Task: estimate the DFT (r2SCAN) result for orthorhombic ordered Ba0.5Sr0.5Si2 (C222_1).
Answer: atomic volume 24 Å³/atom

Task: estimate the r2SCAN+SOC result for hexagonal Ca2InCuP2 (P-6m2).
Answer: atomic volume 22 Å³/atom

Q: What does DFT-LDA give for hexagonal ordered Mg0.5Zn0.5S0.5Se0.5 (P6_3mc)?
A: The atomic volume is 22 Å³/atom.

Task: estimate the HISS result for Y2Sc (Cmcm).
Answer: atomic volume 31 Å³/atom

Q: What does PBEsol+D3 give for orthorhombic LiSb3O4Br2 (Amm2)?
A: The atomic volume is 17 Å³/atom.

Q: What does DFT (PBEsol) give for monoclinic LiAgO2 (C2/m)?
A: The atomic volume is 11 Å³/atom.

Q: What does DFT (PBEsol) give for hexagonal BaAuAs (P-6m2)?
A: The atomic volume is 27 Å³/atom.

Q: What does HSE12 give for MgScTa (P3m1)?
A: The atomic volume is 21 Å³/atom.

Task: estimate the DFT (PBEsol) result for hexagonal ZrRuZn (P-62m).
Answer: atomic volume 16 Å³/atom

Q: What does PET-MAD-S 1.6 (machine-learned potential) give for MoNbCSn (P-3m1)?
A: The atomic volume is 15 Å³/atom.

Q: What does DFT (r2SCAN) give for HfPdCu (P4/nmm)?
A: The atomic volume is 16 Å³/atom.

Q: What does DFT (PBEsol) give for WC-type HfS (+1.2% biaxial strain in the (11-20) plane)?
A: The atomic volume is 17 Å³/atom.

Task: estimate the PET-OMat-S (machine-learned potential) result for orthorhombic Pt3Au6Zn2Hg (Cmm2).
Answer: atomic volume 17 Å³/atom

Q: What does r2SCAN+SOC give for monoclinic NaTlCaS2 (C2/m)?
A: The atomic volume is 26 Å³/atom.

Q: What does rMS-RPBEl give for rhombohedral YAlO3 (R-3c)?
A: The atomic volume is 10 Å³/atom.
In the lab, YAlO3 (P63/mmc) shows a volume of 12.34 Å³/atom (diffraction).

Task: estimate the MACE-MPA-0 (machine-learned potential) result for LaY2LuO6 (P3m1).
Answer: atomic volume 14 Å³/atom

Q: What does DFT (r2SCAN) give for MgGeSb2 (I-42d)?
A: The atomic volume is 31 Å³/atom.

Q: What does vdW-DF2 give for hexagonal CdHOBr (P6_3mc)?
A: The atomic volume is 18 Å³/atom.

Q: What does PET-OMat-S (machine-learned potential) give for tetragonal Gd2AsN (P4/mmm)?
A: The atomic volume is 21 Å³/atom.

Task: estimate the PET-OMat-S (machine-learned potential) result for tetragonal ordered Mg0.25Cd0.5Hg0.25S (I-42m).
Answer: atomic volume 26 Å³/atom

Task: estimate the PET-OMAD-S (machine-learned potential) result for trigonal Y2ZrN3 (P-3m1) (at 16 GPa).
Answer: atomic volume 12 Å³/atom

Q: What does DFT (PBEsol) give for Zr2TiSn (P4/mmm)?
A: The atomic volume is 20 Å³/atom.

Task: estimate the DFT (PBEsol) result for tetragonal KNa2BN2 (I4/mmm).
Answer: atomic volume 15 Å³/atom

Task: estimate the r2SCAN+D3(BJ) result for trigonal Li2H6PtO6 (P-3) (-2.25% biaxial strain in the (0001) plane).
Answer: atomic volume 7 Å³/atom

Task: estimate the PET-OMat-S (machine-learned potential) result for ZrMo2O8 (C2/c) (-0.8% uniaxial strain along [010]).
Answer: atomic volume 13 Å³/atom
Experiment gives unstrained ZrMo2O8 (C2/c) a volume of 13.00 Å³/atom (diffraction).

Q: What does DFT (PBEsol) give for orthorhombic YScN2 (Pmmn) (+0.75% biaxial strain in the (001) plane)?
A: The atomic volume is 13 Å³/atom.

Q: What does PBE0+SOC give for orthorhombic TaNb2N5 (Cmc2_1)?
A: The atomic volume is 13 Å³/atom.

Task: estimate the hybrid DFT (HSE06) result for hexagonal TaNb2N3 (P-62c).
Answer: atomic volume 11 Å³/atom

Q: What does PET-MAD-S 1.6+D3(BJ) (machine-learned potential) give for monoclinic ordered CaI1.25Cl0.75 (Cm)?
A: The atomic volume is 36 Å³/atom.

Q: What does hybrid DFT (HSE06) give for tetragonal SrZn3Al (I4mm)?
A: The atomic volume is 21 Å³/atom.

Task: estimate the vdW-DF3-opt1 result for Ru2AuAl3 (Cmmm).
Answer: atomic volume 14 Å³/atom

Q: What does hybrid DFT (HSE06) give for hexagonal Y2ZnC (P6_3/mmc) (remark: doubtful: it relaxed to a cell whose proportions differ from the given one's by over 8%)?
A: The atomic volume is 22 Å³/atom.